First-principles data

MACE-MPA-0 (machine-learned potential) predicts that FePdS2 (space group P-6m2) (at the lattice parameters of VPdS2) has a shear modulus (Hill average) of 28.48 GPa, a Young's modulus (Hill average) of 73.29 GPa, an elastic constant C11 of 65.81 GPa, an elastic constant C12 of 32.39 GPa, an elastic constant C13 of 37.20 GPa and an elastic constant C33 of 249.2 GPa.
BEEF-vdW gives V3Nb2 (space group R-3m) a volume of 15.4 Å³/atom.
r²SCAN predicts that AgHgPS4 (space group I-4) has a hole mass (harmonic mean over directions) of 0.663 m_e.
PBEsol gives SrNiPt3S5O3 (space group Cm) a formation energy of -0.69 eV/atom.
r2SCAN+D3(BJ) gives C2H6S2 (space group P212121) (sheared by +3% between the [100] and [010] axes) a mean distance to the nearest neighbour of 1.192 Å, a shortest distance from C to its first shell of neighbours of 1.088 Å and a longest distance from C to its first shell of neighbours of 1.092 Å.
SCAN+rVV10 gives Co2WAl3 (space group P-4m2) a calculated band gap of 0.00 eV.
r²SCAN gives Pb5Ge2Sn3 (space group Imm2) (biaxially strained by -1% in the (010) plane) a longest distance from Sn to its first shell of neighbours of 2.903 Å and a strain normal to the (010) plane of 0.903 %.
r2SCAN+D3(BJ) predicts that C2H10BN (space group P21/c) has an electron effective mass of 1.53 m_e.
r²SCAN predicts that CdHfF6 (space group P4/mmm) (P4/mmm order with 67% unlike pairs) has a density of 4.433 g/cm³ and a mean distance to the nearest neighbour of 2.006 Å.
r²SCAN gives MgBe3Se4 (space group P-43m) ((001) biaxial strain, ε_∥ = +3%, ε_⊥ = 0) a hole mass (harmonic mean over directions) of 0.507 m_e, an energy relative to the unstrained cell of 16.25 meV/atom and a mean in-plane stress, positive in tension of 4.271 GPa.
PBEsol predicts that Zr2NbFe2 (space group Immm) (remark: without LO-TO splitting) has a highest zone-center phonon of 235 cm-1.
PBEsol gives Mg5Ni6Al (space group Immm) (at the lattice parameters of Mg5Pt6Al) an elastic Debye temperature of 381.0 K.
WC predicts that CoCu3 (space group Pm-3m) (magnetic configuration: parallel) has a magnetic moment of 0.31 μB/atom.
HSE06 gives Föppl-structure LiO ([1-100] axis strained uniaxially by -1.5%) a lattice constant a of 3.089 Å, a lattice constant c of 7.616 Å, a density of 2.396 g/cm³, a mean distance to the nearest neighbour of 1.762 Å, a shortest distance from Li to its first shell of neighbours of 1.937 Å and a longest distance from Li to its first shell of neighbours of 2.146 Å. In the lab, unstrained LiO (P63/mmc) shows a density of 2.297 g/cm³. In the lab, unstrained LiO (P63/mmc) shows a = 3.183, c = 7.726 Å (diffraction).
r²SCAN gives MgZn2S3 (space group P-3m1) a volume of 16.7 Å³/atom.
r²SCAN predicts that GeSiC (space group Ima2) has a lattice constant a of 2.578 Å, a lattice constant b of 5.340 Å, a lattice constant c of 11.91 Å, a density of 4.568 g/cm³ and a mean distance to the nearest neighbour of 1.871 Å.
r²SCAN predicts that Fe3Pt12Al (space group P4/mmm) has a magnetic moment of 0.32 μB/atom.
TPSS gives Al5NAs2Sb2 (space group Cm) a volume of 23.3 Å³/atom.
r²SCAN predicts that brookite TiO2 (space group Pbca) has a hole mass (harmonic mean over directions) of 1.502 m_e and a median energy of the optical transitions of 5.686 eV. As measured, TiO2 (anatase, I41/amd) has a hole mass of 0.8 m_e.
PET-MAD-S 1.6 (machine-learned potential) gives Cs3PoF (space group Pm-3m) a shear modulus (Hill average) of 12.07 GPa, a Young's modulus (Hill average) of 29.01 GPa, an elastic constant C11 of 39.65 GPa, an elastic constant C12 of 4.53 GPa, an elastic constant C44 of 9.35 GPa and a Poisson's ratio (Hill average) of 0.202.
HSE06 gives CoRhNi4Zn2C2 (space group I4/mmm) an elastic constant C33 of 495.9 GPa, an elastic constant C44 of 83.25 GPa, a Poisson's ratio (Hill average) of 0.316, a longitudinal speed of sound in a polycrystal of 6.372 km/s, a transverse speed of sound in a polycrystal of 3.307 km/s and an elastic Debye temperature of 499.9 K.
WC predicts that TiP-type HfAs (space group P63/mmc) has a calculated band gap of 0.00 eV.
r²SCAN predicts that In4AlPBi4 (space group Imm2) has a density of 6.588 g/cm³, a mean distance to the nearest neighbour of 2.734 Å, a lattice constant a of 4.553 Å, a lattice constant b of 23.20 Å, a lattice constant c of 6.457 Å and a mean distance from the Bi site to its 4 nearest neighbours of 2.880 Å.
r²SCAN predicts that RbTlCu2F6 (space group I422) (at a pressure of 4 GPa) has a volume of 13.1 Å³/atom.
SCAN+rVV10 gives SrMgZnSi2 (space group I-4) a density of states within about 0.4 eV of the Fermi level of 0.220 states/eV per atom.
LDA predicts that CuGa2Te4 (space group P-42m) has a reflectance at 589 nm of 31.79 %, a refractive index at 589 nm of 3.304, an extinction coefficient at 589 nm of 0.922, a refractive index at 193 nm of 1.468 and an extinction coefficient at 193 nm of 2.173.
r²SCAN predicts that TiFe4In (space group F-43m) (biaxially strained by +2.4% in the (111) plane) (remark: doubtful) has a density of states within about 0.2 eV of the Fermi level of 0.923 states/eV per atom, a spin polarisation near the Fermi level of -40.20 %, a largest spin moment on one atom of 2.611 μB, an orbital moment of the most magnetic element of 0.044 μB, an energy relative to the unstrained cell of 13.32 meV/atom and a mean in-plane stress, positive in tension of 5.656 GPa.
r2SCAN+D3(BJ) predicts that C4H9PO4S (space group Pc) (under uniaxial strain of +3% in the [001] direction, other dimensions fixed) has a mean distance to the nearest neighbour of 1.246 Å, a shortest distance from S to its first shell of neighbours of 1.799 Å and a longest distance from S to its first shell of neighbours of 1.804 Å.
PBEsol gives Sn6CSe2 (space group C2/m) a formation energy of 0.17 eV/atom.
PET-OMat-S (machine-learned potential) gives Li2MgBeN2 (space group R3m) a lowest optical phonon at the zone centre (negative if imaginary) of 231.1 cm⁻¹.
PBEsol predicts that Ni3Au2AgGa2 (space group Amm2) has a volume of 13.9 Å³/atom.
GW (G₀W₀@PBE) gives Ge3Cl8 (space group F-43c) (at a pressure of 6 GPa) a calculated band gap of 6.02 eV.